crystal; space group; case; theory; remark; result; observed
Cu3Au; I4/mmm, tetragonal; (100) face, 7.4 Å film; hybrid DFT (HSE06); doubtful; average DOS within approximately ±0.2 eV of the Fermi level 0.222 states/eV per atom; -
NbTaPtTe6; Cm, monoclinic; -; PET-OMat-S (machine-learned potential); doubtful: it includes the strain energy of another functional's geometry; E_f -0.4 eV atom⁻¹; -
TiAg8; I4/mmm; -; HSEsol; doubtful: the run may have ended in a false, metastable or unconverged electronic or spin state; magnetic moment 0.2 Bohr magnetons per atom; -
Au2Pd9Pt; P4/mmm, tetragonal; -; DFT-LDA; -; average DOS within approximately ±0.4 eV of the Fermi level 1.534 states/eV per atom; -
Al5P2AsSb2; Imm2, orthorhombic; (100) face, 8.2 Å film; DFT (PBEsol); -; γ_surf 0.7 J/m2; -
Co2Lu2Y2Mg3; P2/m, monoclinic; -; DFT (PBEsol); -; calculated bandgap energy 0.0 eV; -
MoWS3Se; -; neutral V_Se in a sheet, 36-atom cell, from the pure elements; PET-MAD-S 1.6 (machine-learned potential); -; defect formation energy 2.5 eV; -
L12 PtFe3; -; Co_Fe, 1 in 24; PET-OMat-S (machine-learned potential); -; energy of substitution -0.1 eV; -
Al2CoRh; Fm-3m, cubic; Ru_Co, 1 in 8; AM05; -; average DOS within approximately ±0.4 eV of the Fermi level 0.344 states/eV per atom; -
red lead (Pb3O4); -; Cd_Pb (6-fold site), 1 in 12; hybrid DFT (HSE06); doubtful: the moment doesn't fit the electron count, so bands are partly filled on this k-mesh; "calculated maximum gap around the Fermi energy 1.501 eV; calculated E_LUMO − E_HOMO 0.000 eV; cell spin magnetic moment 1.5 μ_B; max. atomic spin moment ms 0.126 μ_B"; undoped Pb3O4 (P42/mbc): band gap = 2.1 eV (powder, optical)
Pd2BaP4; I4/mmm, tetragonal; (100) face, 6.8 Å film; PET-OMat-S (machine-learned potential); -; γ_surf 0.5 J/m2; -
SiO2; P6322, hexagonal; Nb_Si, 1 in 12; DFT (PBEsol); doubtful: the cell's symmetry or starting geometry may have kept it from a lower structure; energy of substitution 2.8 eV; -
NiRuSc2; P4/mmm, tetragonal; -; PET-OMat-S (machine-learned potential); -; B0 118 GPa; -
ZnPdF4; I-4, tetragonal; Br_F, 1 in 16; DFT (PBEsol); -; "average distance from the dopant site to its 2 nearest neighbors 2.354 angstrom; change in average atomic volume 7.594 %"; -
InMg2PN4; Pmn21, orthorhombic; -; DFT (r2SCAN); -; mean atomic volume 12 Å^3/atom; -
Fe2VTiTa2; C2/m, monoclinic; -; PET-OMat-S (machine-learned potential); -; "GH 71.14 GPa; isotropic Young's modulus in the Voigt–Reuss–Hill (VRH) scheme 189.5 GPa; formation energy referenced to the Imma phases of TaVFe and TaTiFe 8.266 meV/atom; ν (Hill average) 0.332; longitudinal sound velocity vl (polycrystalline) 5.067 km s⁻¹; polycrystalline shear wave velocity 2.543 km s⁻¹"; -
GaY6Te5; C2/m, monoclinic; -; DFT (PBEsol); -; E_f -1.3 eV atom⁻¹; -
AlCo2Ru; Fm-3m, cubic; -; DFT (r2SCAN); -; magnetic moment 1.2 Bohr magnetons per atom; -
Cd2Ge2P3As; C2; -; DFT (PBEsol); -; mean atomic volume 23 Å^3/atom; -
PbSr3Te4; P4/mmm, tetragonal; (110) face, 9.8 Å film; hybrid DFT (HSE06); -; valence band maximum below the vacuum level 4.8 eV; -
ordered W0.75Mo0.25C; Imm2, orthorhombic; (100) face, 5.8 Å film; DFT (PBEsol); -; average DOS within approximately ±0.2 eV of the Fermi level 0.576 states/eV per atom; -
RuTaHf2; P4/mmm, tetragonal; (110) face, 11.3 Å film; r2SCAN+SOC; -; calculated bandgap energy 0.0 eV; -
SnSi4C3Ge2; P3m1, trigonal; neutral Si_Ge (site 2 of 2), 30-atom cell, from the pure elements; DFT (r2SCAN); -; defect formation energy -0.3 eV; -
ZnCu2SiTe2Se2; P1, triclinic; -; DFT (r2SCAN); -; electron band mass 0.13 m_e; -